Calculated properties

PBE0@PBE gives SnSiO4 (Cmmm, No. 65) (-1.6% strain applied along the [100] axis) a calculated minimum direct band gap of 4.917 eV.

DFT (PBE) gives InGa3O6 (R3) (-1.5% uniaxial strain along [0001]) a calculated minimum direct band gap of 2.371 eV. Experiment gives In0.5Ga1.5O3 (alloy, monoclinic beta-Ga2O3 type (dominant), C2/m) a band gap of 4.55 eV (film).

optB88-vdW predicts that TiSiC2 (R3m) (+2% biaxial strain in the (0001) plane, other dimensions held) has a calculated minimum direct band gap of 1.433 eV.

HSEsol gives SnZn4SiO8 (F-43m, No. 216) (shear strain of +2.4% between the [110] and [001] directions) a calculated minimum direct band gap of 3.202 eV.

DFT-LDA gives anatase TiO2 (I41/amd) a calculated minimum direct band gap of 2.391 eV. Experiment gives it a smallest direct gap of 3.98 eV (anatase, experiment quoted from earlier work).

HSE06 hybrid DFT gives cubic ZrBaO3 (Pm-3m, No. 221) (under biaxial strain of +3% in the (001) plane) a calculated minimum direct band gap of 4.642 eV. In experiments on unstrained ZrBaO3 (cubic perovskite, Pm-3m), the smallest direct gap is 5.3 eV (Gamma-Gamma).

HSE06 hybrid DFT gives MgCdSSe (Pmm2, No. 25) a calculated minimum direct band gap of 2.635 eV.

revPBE gives BaMgS2 (R-3m) a calculated minimum direct band gap of 2.680 eV.

HSE06 hybrid DFT gives chalcopyrite AlAgSe2 (lattice fixed to that of AgGaSe2) a calculated minimum direct band gap of 2.119 eV. Experimentally, unstrained AlAgSe2 (I-42d) has a band gap of 2.55 eV.

HSE06 hybrid DFT gives wurtzite InAs (under biaxial strain of +1% in the (0001) plane) a calculated minimum direct band gap of 0.197 eV. Measurements on InAs (wurtzite, P63mc) find a band gap of 0.44 eV (nanostructure, 300 K, polarized photocurrent spectroscopy).

HSE06@PBE gives Ga4TeSe2S (P3m1, No. 156) a calculated minimum direct band gap of 1.001 eV.

r2SCAN meta-GGA gives a sheet of O3Br a calculated minimum direct band gap of 1.295 eV.

DFT (PBEsol) gives Cd2SeTe (R3m, No. 160) ((0001)-plane biaxial strain: +2%, cell clamped out of plane) a calculated minimum direct band gap of 0.154 eV.

DFT (PBE) predicts that Sn2CaPbO6 (I-42m, No. 121) has a calculated minimum direct band gap of 1.839 eV.

HSE06 hybrid DFT predicts that SrO2 (I4/mmm, No. 139) has a calculated minimum direct band gap of 4.668 eV.

HSE06 hybrid DFT predicts that β-GaS (P63/mmc) has a calculated minimum direct band gap of 2.647 eV. In the lab, it shows a smallest direct gap of 2.92 eV (modulated reflectance at room temperature).